Co<sub>2</sub>Fe in P-6m2, #187 (under biaxial strain of +1.2% in the (0001) plane) was studied in PBEsol (remark: doubtful), where its spin polarization ratio near the Fermi energy equals -0.52 % and its average in-plane normal stress (+ tensile, − compressive) equals 4.518 GPa.
Within r2SCAN+rVV10, WZrNb<sub>2</sub>Ta<sub>2</sub>N<sub>6</sub> in P-6, #174 (remark: doubtful: it includes the strain energy of another functional's geometry) is found to have a ΔE<sub>f</sub> of -1.36 eV/atom.
Within PET-OMAD-S (machine-learned potential), hcp Fe (+1.5% [11-20] uniaxial strain) is found to have a lowest zone-centre optic mode frequency (negative when imaginary) of 246.2 cm⁻¹.
Within PBEsol, Zn<sub>2</sub>GeSnO<sub>6</sub> in R3, #146 is found to have a hole eff. mass (directional harmonic avg.) of 2.442 m_0.
Within PBE, SiGe<sub>5</sub>P<sub>8</sub> in Pm, #6 is found to have a volume of 23.8 Å^3/atom.
Na3Cr6Ag2O12 in P-1 was studied in PBE+U, where its ΔE<sub>f</sub> equals -1.97 eV/atom.
Within rev-vdW-DF2, SnPb<sub>3</sub>O<sub>4</sub> in Pm, #6 ((001) in-plane biaxial strain of +2%, no out-of-plane cell relaxation) (remark: doubtful: the k-points may have missed a band edge, or a crossing of bands) is found to have a conduction-band effective mass of 0.46 m_0.
InBN<sub>2</sub> in P-4m2, #115 (+1.5% [110] uniaxial strain) was studied in GW (G0W0@PBE), where its calculated energy gap equals 1.32 eV.
Ta<sub>2</sub>O<sub>5</sub> in Pmm2, #25 was studied in PBE, where its ΔE<sub>f</sub> equals -2.90 eV/atom. In the lab, Ta2O5 (phase not stated) shows a formation enthalpy of -2047 kJ/mol (298 K).
Within GFN1-xTB (tight binding), rock-salt VN is found to have an incompressibility of 160 GPa. Experimentally, VN (B1, Fm-3m) has a bulk modulus of 268 GPa (film on MgO substrate, may not reflect bulk value).
Within MACE-MPA-0 (machine-learned potential), Mo in P63/mmc is found to have a volume of 16.2 Å^3/atom. As measured, Mo (Im-3m) has a volume of 15.57 Å³/atom (diffraction).
Within PBEsol, HfTi3Si4 in Pmmm (-0.5% biaxial strain in the (010) plane) is found to have a distance from hafnium to the furthest atom in its first coordination sphere of 2.889 Å and an ε<sub>⊥</sub> (normal to the (010) plane) of 0.596 %.
Within PBE, Al<sub>2</sub>Ta<sub>5</sub>TiC<sub>4</sub> in P3m1, #156 (under uniaxial strain of -2.4% in the [11-20] direction, other dimensions fixed) is found to have an electronic density of states near the Fermi level (within about 0.4 eV) of 0.271 states/eV per atom.
Ni<sub>2</sub>BaAs<sub>2</sub> in C2/m, #12 was studied in LDA, where its volume equals 18.7 Å^3/atom.
SnTiSSe<sub>3</sub> in P3m1, #156 was studied in PBE+D3(BJ), where its ΔE<sub>f</sub> equals -0.76 eV/atom.
Within HSE06, layered LiCoO2 in R-3m is found to have a calculated minimum direct band gap of 4.307 eV.
Within rev-vdW-DF2, MoTiCN in P3m1, #156 is found to have a ΔE<sub>f</sub> of -0.69 eV/atom.
Within r2SCAN, MoAl3 in I4/mmm (+0.8% uniaxial strain along [110]) is found to have a volume of 15.0 Å^3/atom. When unstrained MoAl3 (Cm) is measured, the volume is 15.11 Å³/atom (diffraction).
Within PBEsol, ReBa<sub>3</sub>H<sub>7</sub> in P6<sub>3</sub>/mmc, #194 is found to have a calculated minimum direct band gap of 0.586 eV.
Within PBE, GeSe<sub>2</sub> in I-42d, #122 is found to have a calculated energy gap of 1.62 eV. In the lab, GeSe2 (amorphous) shows an optical gap of 2.2 eV (optical absorption).
Within PBE+D3(BJ), NbPI in P-6m2 (+1.5% biaxial strain in the (0001) plane, other dimensions held) is found to have a mean NN distance of 2.660 Å, a shortest Nb–neighbor distance in the first coordination shell of 2.489 Å and a distance from niobium to the furthest atom in its first coordination sphere of 2.831 Å.
Within rev-vdW-DF2, Sn<sub>4</sub>S<sub>3</sub>Se<sub>4</sub>Te in P3m1, #156 is found to have a ΔE<sub>f</sub> of -0.34 eV/atom.
InAu<sub>2</sub> in P6<sub>3</sub>/mmc, #194 was studied in PET-OMAD-S (machine-learned potential) (remark: without LO-TO splitting), where its highest-frequency Γ mode without LO–TO splitting equals 149 cm⁻¹.
Within PBE, NbTiO<sub>4</sub> in Cmmm, #65 (+3.38% shear, axes [010] and [001]) is found to have a mean NN distance of 2.006 Å, a shortest O–neighbor distance in the first coordination shell of 1.990 Å and a distance from oxygen to the furthest atom in its first coordination sphere of 2.052 Å.